DFT results

Calculations on SrSc2Ni9 in R-3m with r2SCAN yield an average QTAIM atomic volume of Sr of 15.4 Å³, an average QTAIM atomic volume of Sc of 10.8 Å³ and an average QTAIM atomic volume of Ni of 14.1 Å³.
With r2SCAN+rVV10, we obtain for La4C2S in R-3m an interband ε2 at 3 eV of 7.6 and an interband ε2 at 5 eV of 4.9.
Calculations on Y3RhAg2 in Cmmm with r2SCAN yield an interband ε2 at 3 eV of 7.3 and an interband ε2 at 5 eV of 8.9.
With r2SCAN, we obtain for VRuRhGa in P4mm a CIELAB lightness of 79, an a* of -1, a CIELAB b* of -1 and a chroma C* of 2.
With r2SCAN, we obtain for ZrMn3 in P1 a minimum Mn–Mn interatomic distance of 2.46 Å and a distance between the nearest zirconium and manganese atoms of 2.90 Å.
With r2SCAN+U, we obtain for Mg30CrVO32 in P4/mmm a valence band edge splitting ΔEv between spin channels of 0.92 eV and an energy of the other spin channel's band edge above the conduction band minimum of 0.21 eV.
With r2SCAN, we obtain for ZrTi2Ru3 in P4/mmm an interband ε2 at 3 eV of 28 and an interband ε2 at 5 eV of 16.
With r2SCAN+rVV10, we obtain for (H5O2)(BF4) in P21/c an atomic volume of 8.7 Å³ per atom. As measured, it has a volume of 9.41 Å³/atom (diffraction).